At the PBE level, Ta3VS10 (P4mm) (at 4 GPa) (remark: doubtful) shows a maximum local spin moment of 0.292 μ_B.
At the PBE+D3(BJ) level, 3R-MoS2 (R3m) (at 0.5 GPa) shows a (V − V_0)/V_0 of -0.999 %.
At the PBE level, SrCr₂Ga₂ (F222) shows a volume of 22.6 A^3/atom.
At the PBE level, RuCo₂Ni (Pmm2) shows a ρ_calc of 9.868 g/cm3, a ⟨d_NN⟩ of 2.526 Å, a unit-cell edge length a of 2.544 Å, a b-axis lattice constant of 4.115 Å, a lattice constant c of 4.463 Å and an average distance from the Ru site to its 12 nearest neighbors of 2.551 Å.
According to WC, AsCuS₂ (P3m1) has a volume of 18.1 A^3/atom.
Measurements on GaAs (F-43m) find a highest zone-centre phonon of 269 cm⁻¹ (far-infrared ellipsometry). At the PBEsol level, zinc-blende GaAs (F-43m) (remark: without LO-TO splitting) shows a top zone-centre optical mode of 268 cm-1.
Measurements on CuGaO2 (Pna21) find an optical gap of 1.47 eV (at an unstated temperature, by diffuse reflectance, on a powder). At the PBEsol+U level, 2H-copper gallium oxide (P6₃/mmc) shows a calculated direct band gap of 2.289 eV.
Experimentally, ZnS (4-layer polytype, P63mc) has a volume of 19.81 Å³/atom (diffraction). According to Stillinger-Weber (force field), 18R-zinc sulfide (initial symmetry R3m, configuration 1) has a volume of 19.7 A^3/atom.